First-principles data

Calculations on Mg$_{5}$Tl$_{2}$In$_{12}$Si$_{5}$As$_{4}$P$_{20}$ (I$\bar{4}$) with DFT (r2SCAN) yield a formation energy from the elements of -0.39 eV/atom.
Calculations on ordered TiGe$_{0.5}$Si$_{1.5}$ (Pmmn) with DFT (r2SCAN) yield a formation energy from the elements of -0.49 eV/atom.
With r2SCAN+rVV10, we obtain for In$_{4}$Nb$_{3}$O$_{6}$ (P$\bar{6}$m2) a formation energy from the elements of -1.92 eV/atom.
Calculations on LaCeO$_{2}$ (C2/m) with DFT (r2SCAN) yield a formation energy from the elements of -2.97 eV/atom.
Calculations on MgSO4 (Pnma) with DFT (r2SCAN) yield a formation energy from the elements of -2.12 eV/atom. In experiments on MgSO4 (Pnma), the formation enthalpy is -1290 kJ/mol (powder, 298.15 K, HCl solution calorimetry by Ko and Daut).
With r2SCAN+rVV10, we obtain for La$_{3}$ZnInS$_{7}$ (P6$_{3}$) a formation energy from the elements of -1.90 eV/atom.
With DFT (r2SCAN), we obtain for Mg3(PO4)2 (P21/c) a formation energy from the elements of -2.82 eV/atom. Measurements on Mg3(PO4)2 (farringtonite, P21/c) find a formation enthalpy of -3780.7 kJ/mol (298 K).
Calculations on Tm$_{2}$SiO$_{5}$ (C2/c) with hybrid DFT (HSE06) yield a formation energy from the elements of -3.56 eV/atom.
With DFT (r2SCAN), we obtain for V6CN (P42nm) a formation energy from the elements of -0.55 eV/atom.
Calculations on SmYGe$_{2}$ (Pmn2$_{1}$) with DFT (r2SCAN) yield a formation energy from the elements of -0.97 eV/atom.
With hybrid DFT (HSE06), we obtain for Y2Cu2O5 (Pna21) a formation energy from the elements of -2.38 eV/atom. Experiment gives Y2Cu2O5 (Pna21) a formation enthalpy of -2210 kJ/mol (powder, 298.15 K).
Calculations on Sc$_{6}$WN$_{8}$ (Fm$\bar{3}$m) with DFT (LDA) yield a formation energy from the elements of -1.92 eV/atom.